Computed values

compound, symmetry, functional, remark, result, measured
RbNa2As, R-3m, BEEF-vdW, -, second-order elastic constant C44 6.80 GPa; ν (Hill average) 0.183; polycrystalline longitudinal elastic wave velocity vl 3.178 km s⁻¹; polycrystalline shear wave velocity 1.979 km s⁻¹; Debye temperature from elastic constants 201.0 K, -
SrTiO3, R3c, SCAN0, -, calculated smallest direct gap 4.635 eV, "SrTiO3 (perovskite, Pm-3m): smallest direct gap = 3.75 eV (ellipsometry)"
rhombohedral WZn2MgO6, R3, PET-OMat-S (machine-learned potential), -, second-order elastic constant C44 61.15 GPa; ν (Hill average) 0.291; polycrystalline longitudinal elastic wave velocity vl 6.036 km s⁻¹; polycrystalline shear wave velocity 3.276 km s⁻¹; Debye temperature from elastic constants 486.9 K, -
orthorhombic NiNbTi, Fmmm, PBEsol, -, average volume per atom 14.7 Å3/atom, -
orthorhombic MoNb5, Cmmm, MACE-MPA-0 (machine-learned potential), -, average volume per atom 17.7 Å3/atom, -
trigonal TlCaSbBr6, P312, r²SCAN+SOC, -, directional harmonic mean hole mass ⟨1/mh*⟩⁻¹ 1.713 mₑ, -
tetragonal Cu2SrBa, P4/mmm, PBEsol, -, E_f 0.10 eV per atom, -
tetragonal Ir2MoTiY, I-4m2, HSE06, doubtful: it includes the strain energy of another functional's geometry, E_f -0.68 eV per atom, -